Simulation summary

Formula & Space group & Theory & Atomic volume [Å³/atom] & lab value \\
\hline
DyAu4In & F-43m, cubic & DFT-PBE & 20.7 & - \\
Ta2TeSe3 & Pm, monoclinic & r2SCAN+rVV10 & 23.6 & - \\
Fe3Ge2As & P6/mmm, hexagonal & DFT-r2SCAN & 14.7 & - \\
MnO2 & Pbca, orthorhombic & DFT-r2SCAN & 9.6 & MnO2 (P42/mnm): volume 9.30 Å³/atom (diffraction) \\
Pr3Tm3AuBi2 & P-62m, hexagonal & DFT-r2SCAN & 30.0 & - \\
Li2Ta3N5 & C2/m, monoclinic & DFT-r2SCAN & 9.9 & - \\
GdCo4B4 & P4_2/n, tetragonal & DFT-r2SCAN & 10.1 & - \\
Ti2O3 & Immm, orthorhombic & r2SCAN+U+rVV10 & 11.2 & Ti2O3 (R-3c): volume 10.53 Å³/atom (diffraction) \\
cubic Sr2CrSbO6 & - & DFT-PBE & 12.6 & - \\
Si3Br2Cl5 & P-1, triclinic & r2SCAN+D4 & 28.1 & - \\
Zr2SBr2 & R-3m, rhombohedral & r2SCAN+D3 & 23.0 & - \\
BaMg2Pb2 & P4/nmm & DFT-r2SCAN & 30.6 & volume 30.27 Å³/atom (diffraction) \\
NaAlS2 & Pna2_1, orthorhombic & DFT-r2SCAN & 22.9 & - \\
corundum-type In2O3 & R-3c, rhombohedral & DFT-PBE & 13.2 & volume 12.61 Å³/atom (diffraction) \\
RbSi2BO6 & Cc, monoclinic & DFT-PBE & 13.5 & - \\
MgIr2Se4 & Fd-3m, cubic & DFT-r2SCAN & 21.6 & - \\